First-principles data

DFT-r2SCAN predicts that NbTiAl10 [P312] has a density of electronic states g(E) within roughly 0.4 eV on either side of the Fermi level of 0.571 states/eV per atom.

DFT-PBEsol gives β-pyrochlore CsW2O6 (-2% biaxial strain parallel to (001)) a mass per unit volume of 7.387 g/cm³, a ⟨d_NN⟩ of 2.054 Å, a min. O–1NN distance of 1.905 Å, a maximum first-shell O–neighbour separation r_max of 1.924 Å and an out-of-plane strain normal to (001) of 1.399 %.

MACE-MPA-0 (machine-learned potential) predicts that KYHf2O6 [Fm-3m] has a modulus of rigidity (Hill average) of 87.65 GPa, an E_Hill of 223.2 GPa, a second-order elastic constant C11 of 335.5 GPa, a second-order elastic constant C12 of 78.04 GPa, a second-order elastic constant C44 of 67.47 GPa and a Poisson's ratio ν_H in the Hill approximation of 0.273.

PET-MAD-S 1.6 (machine-learned potential) gives titanium nitride [P6_3/mmc] (remark: without LO-TO splitting) a highest phonon wavenumber at q = 0 (without LO–TO splitting) of 718 cm-1.

DFT-PBEsol gives SbTe [Fm-3m] a volume of 30.3 Å3/atom.

DFT-PBEsol gives rock-salt LaN [Fm-3m] (+3% biaxial strain in the (001) plane) a volume of 18.8 Å3/atom. As measured, unstrained LaN (Fm-3m) has a volume of 18.50 Å³/atom (diffraction).

DFT (LDA) gives chalcopyrite cadmium germanium arsenide (+1.5% biaxial strain parallel to (001)) an E(ε) − E(0) of 2.826 meV per atom and a mean in-plane stress (negative in compression) of 1.219 GPa.

DFT-PBE gives CdHg4S5 [I-4m2] (+3% [110] uniaxial strain) a lattice parameter a of 4.277 Å, a length of lattice vector c of 29.50 Å, a mass per unit volume of 6.622 g/cm³, a ⟨d_NN⟩ of 2.595 Å, a min. S–1NN distance of 2.579 Å and a maximum first-shell S–neighbour separation r_max of 2.603 Å.

GFN1-xTB (tight binding) gives Ge5Si9 [R3m] (remark: doubtful: the gap is so narrow that the bands may be inverted) a directional harmonic mean hole mass ⟨1/m_h*⟩⁻¹ of 0.227 mₑ.

DFT-PBEsol gives Pb3SeTe2 [P-6m2] (same cell size and shape as Ca3SeTe2) a B_0 of 65 GPa.

LAK predicts that TaNbRu2 [I4/mmm] has a volume of 16.5 Å3/atom.

DFT-PBEsol gives Ge2STe [R3m] (+0.5% biaxial strain parallel to (10-10)) a volume of 22.6 Å3/atom.

DFT-PBE gives C15b HfNi5 (remark: doubtful: the k-mesh, or the interpolation on it, may be too coarse) a density of electronic states g(E) within roughly 0.2 eV on either side of the Fermi level of 1.085 states/eV per atom.

DFT-PBE predicts that ScCu2GaO4 [P-3m1] (-3% biaxial strain parallel to (0001)) (remark: without LO-TO splitting) has a highest phonon wavenumber at q = 0 (without LO–TO splitting) of 723 cm-1.

PBE+D3(BJ) predicts that CuAu-I ordered InGaAs2 [P-4m2] has a volume of 26.1 Å3/atom.

DFT-PBE predicts that Ag2TaNbO6 [R-3] has a volume of 12.4 Å3/atom.

PET-OMAD-S (machine-learned potential) predicts that Co2NiSi6 [I4/mmm] (-0.8% biaxial strain parallel to (110)) has a volume of 12.5 Å3/atom.

DFT-PBE predicts that LuCoMnO4 [R3m] (remark: doubtful) has a density of electronic states g(E) within roughly 0.2 eV on either side of the Fermi level of 0.143 states/eV per atom and a spin polarisation near the Fermi level of -46.19 %.

DFT-HSE06 gives InGaPAs [R3m] (-0.5% biaxial strain parallel to (0001)) a computed minimum direct band gap of 0.740 eV.

DFT-r2SCAN predicts that ZrTi3Si4 [Pm] (+0.5% biaxial strain parallel to (001)) has a lattice parameter a of 5.110 Å, a b of 3.693 Å, a length of lattice vector c of 6.626 Å, a mass per unit volume of 4.611 g/cm³, a ⟨d_NN⟩ of 2.513 Å and a min. Ti–1NN distance of 2.571 Å.

DFT-PBE predicts that Ge5S3Se2 [Imm2] has a directional harmonic mean hole mass ⟨1/m_h*⟩⁻¹ of 0.131 mₑ.

MACE-MPA-0 (machine-learned potential) gives TiSiN2O [Cc] a volume of 14.4 Å3/atom.

PET-OMat-S (machine-learned potential) predicts that CdZn2S2Te [P3m1] has a min. optical phonon freq. at Γ (imag. as negative) of 22.72 cm-1.

DFT (LDA) predicts that CFTS [Fmm2] has a lattice parameter a of 7.512 Å, a b of 7.537 Å, a length of lattice vector c of 10.40 Å, a mass per unit volume of 4.851 g/cm³, a ⟨d_NN⟩ of 2.244 Å and a min. Cu–1NN distance of 2.241 Å. As measured, Cu2FeSnS4 (stannite, I-42m) has a density of 4.4 g/cm³.

DFT-PBEsol predicts that ZrVSi2 [Pmmm] has a density of electronic states g(E) within roughly 0.2 eV on either side of the Fermi level of 0.778 states/eV per atom and a ⟨v_F⟩ of 3.650 10⁵ m/s.

DFT-PBEsol gives GaAl3N4 [P3m1] (+1.6% [0001] uniaxial strain) a volume of 10.8 Å3/atom.

AM05 gives NaSnP [P6_3mc] (+3% biaxial strain parallel to (10-10)) a volume of 26.7 Å3/atom.

MACE-MPA-0 (machine-learned potential) gives PbAl2SnO6 [P4/mmm] (remark: without LO-TO splitting) a highest phonon wavenumber at q = 0 (without LO–TO splitting) of 679 cm-1.

DFT-PBEsol predicts that titanium monosilicide [Cmmm] (+0.8% biaxial strain parallel to (010)) has a min. optical phonon freq. at Γ (imag. as negative) of 156.5 cm-1.

PET-OMAD-S+D3(BJ) (machine-learned potential) gives TaMo2ReS8 [Pmm2] (-1% biaxial strain parallel to (010)) a volume of 16.2 Å3/atom.

DFT-PBEsol gives HfTa3Si4 [Pmmm] a computed bandgap of 0.00 eV.

DFT-PBE gives TiGa2 [P6/mmm] a mass per unit volume of 6.453 g/cm³, a ⟨d_NN⟩ of 2.649 Å, a lattice parameter a of 4.361 Å, a length of lattice vector c of 2.927 Å and an average of the 3 shortest interatomic distances from the Ga site of 2.518 Å.